DFT results

According to optB86b-vdW+U, TiSnO4 (Cmmm) (on the lattice of HfSnO4) has a calculated minimum direct energy gap of 1.572 eV.

At the RS-DDH level, tetragonal Sr2Ba2P2O (I4/mmm, No. 139) shows a calculated minimum direct energy gap of 1.406 eV.

According to DD-RSH-CAM, beta-cristobalite-type germanium dioxide (I-42d, No. 122) (+2% biaxial strain in the (001) plane) has a calculated minimum direct energy gap of 8.646 eV. In the lab, unstrained GeO2 (rutile, P42/mnm) shows a band gap of 4.6 eV (single crystal, spectroscopic ellipsometry).

At the hybrid DFT (HSE06) level, HgMg3Te4 (Amm2) (-1% uniaxial strain along [001]) shows a calculated minimum direct energy gap of 1.731 eV.

At the M08-SO level, rhombohedral SnSc2S4 (R-3m, No. 166) (remark: doubtful: the k-points may have missed a band edge, or a crossing of bands) shows a calculated minimum direct energy gap of 1.928 eV.

According to hybrid DFT (HSE06), Li2BaCaAs2 (P-3m1) (on the lattice of Li2BaCaP2) has a calculated minimum direct energy gap of 1.508 eV.

At the r2SCAN0 level, Sr3PbSe4 (Pmmm) shows a calculated minimum direct energy gap of 3.709 eV.

According to HSE06+D3(BJ), C2H3AgClN (P21/m) has a calculated minimum direct energy gap of 4.517 eV.

According to HSEsol, rhombohedral Cd5S2Te3 (R3m, No. 160) has a calculated minimum direct energy gap of 0.778 eV.

At the hybrid DFT (HSE06) level, orthorhombic AlB2PAs2 (Imm2, No. 44) (+3.6% uniaxial strain along [010]) shows a calculated minimum direct energy gap of 1.753 eV, an E_strained − E_unstrained of 13.90 meV per atom and a σ (uniaxial, tension positive) of 7.801 GPa.

At the hybrid DFT (HSE06) level, orthorhombic Zn2Be2STe3 (Pmm2, No. 25) shows a calculated minimum direct energy gap of 2.330 eV.

According to DFT (r2SCAN), tetragonal Bi2Ag2O2SSe (P4mm, No. 99) has a calculated minimum direct energy gap of 1.060 eV.